Simulation summary

Hg3SSe2 (P3m1) (-2% uniaxial strain along [0001]) was studied in MACE-MPA-0 (machine-learned potential), where its E$_{strain}$ equals 1.958 meV per atom and its axial stress under uniaxial loading (tensile positive) equals -1.034 GPa. Ru$_3$NiGe$_4$ (ruthenium nickel germanide) (Pm, No. 6) was studied in MACE-MPA-0 (machine-learned potential) (remark: without LO-TO splitting), where its top zone-centre optical mode equals 241 cm-1. InAl$_3$SbAs$_3$ (P3m1, No. 156) was studied in TM, where its computed direct gap E$_g$,dir equals 0.733 eV. CaNiGe2 (Cmcm) was studied in r2SCAN, where its a equals 4.212 angstrom, its cell parameter along the b axis equals 17.06 angstrom, its lattice parameter c equals 4.054 angstrom, its density equals 5.563 g/cm3 and its average distance from each atom to its closest neighbor equals 2.533 angstrom. As measured, it has a = 4.221, b = 17.375, c = 4.051 Å (single crystal, single-crystal X-ray diffraction, on the paper's own axes). NaGaAs (C2/m) was studied in PET-OMat-S (machine-learned potential), where its volume per atom equals 24 Å³ per atom. Within rev-vdW-DF2, C11H8BrN3O (P-1) (at 3 GPa) is found to have a computed direct gap E$_g$,dir of 2.077 eV. Within WC, ScSb$_2$O$_4$Cl (P4/mmm, No. 123) is found to have a volume per atom of 14 Å³ per atom. TiTaCo$_6$ intermetallic (Fm-3m, No. 225) was studied in PBEsol, where its Poisson's ratio (Hill) equals 0.274, its longitudinal acoustic velocity (polycrystalline average) equals 6.397 km s⁻¹, its v$_t$ (polycrystal) equals 3.568 km s⁻¹ and its Debye temperature (elastic) equals 527.8 K. C10H10Cl4N2Zn (P21/c) was studied in LDA (remark: doubtful: it includes the strain energy of another functional's geometry), where its E$_f$ equals -0.4 eV atom⁻¹. TiTaRe4 (F-43m) (on the lattice of TiTaCr4) was studied in WC, where its electronic density of states near the Fermi level (within about 0.2 eV) equals 0.888 states/eV per atom. MnP-type ZrTe (Pnma) (at 3 GPa) was studied in r2SCAN, where its computed VBM–CBM gap equals 0.0 eV. Within HSE06, CuAgHgSnTe$_4$ (I-4, No. 82) is found to have a computed VBM–CBM gap of 0.3 eV. Within PBEsol, HfZrAg intermetallic (P4/mmm, No. 123) is found to have a lowest zone-centre optic mode frequency (negative when imaginary) of 65.01 cm-1. TiZr$_3$SSe$_7$ (P3m1, No. 156) (under biaxial strain of +3.6% in the (0001) plane) was studied in HSE06+D3, where its a equals 3.840 angstrom, its lattice parameter c equals 24.54 angstrom, its density equals 4.803 g/cm3, its average distance from each atom to its closest neighbor equals 2.658 angstrom, its shortest Ti nearest-neighbour distance equals 2.613 angstrom and its largest Ti–ligand distance in the first coordination shell equals 2.613 angstrom. Y2MoO6 (Ccce) was studied in PBEsol, where its E$_f$ equals -3.0 eV atom⁻¹. Y$_2$Sn$_3$ intermetallic (Cmcm, No. 63) was studied in r2SCAN, where its electronic density of states near the Fermi level (within about 0.2 eV) equals 0.493 states/eV per atom. LaCuSO (R3m) was studied in PBEsol, where its volume per atom equals 22 Å³ per atom. Measurements on LaCuSO (P4/nmm) find a volume of 17.00 Å³/atom (diffraction). Pt$_4$PdNi$_5$ intermetallic (P4/mmm, No. 123) was studied in LDA, where its orbital moment of the most magnetic element equals 0.014 Bohr magnetons, its Poisson's ratio (Hill) equals 0.327, its longitudinal acoustic velocity (polycrystalline average) equals 4.952 km s⁻¹, its v$_t$ (polycrystal) equals 2.513 km s⁻¹ and its Debye temperature (elastic) equals 361.8 K. Within r2SCAN+D3(BJ), C4H5N3O2 (P1) (at 2 GPa) (remark: doubtful: it relaxed to a cell whose proportions differ from the given one's by over 8%) is found to have an average electron effective mass of 2.86 m₀. Within HSE06, Fe2Ge4SeTe5 (C2/m) is found to have a computed VBM–CBM gap of 0.0 eV. WZ aluminum arsenide was studied in rVV10, where its computed VBM–CBM gap equals 1.5 eV. In the lab, AlAs (F-43m) shows a band gap of 2.16 eV (298 K). Hg3GeO4 (P1) (+0.75% biaxial strain in the (100) plane) was studied in r2SCAN+D3(BJ), where its E$_{strain}$ equals 0.428 meV per atom and its direction-averaged in-plane stress σ$_{ip}$ (positive for tension) equals 0.738 GPa. SrLaBiZrO6 (R3) was studied in HSE06, where its volume per atom equals 16 Å³ per atom. Pb2CdSnTe4 (R3m) was studied in HSE06, where its computed direct gap E$_g$,dir equals 0.875 eV.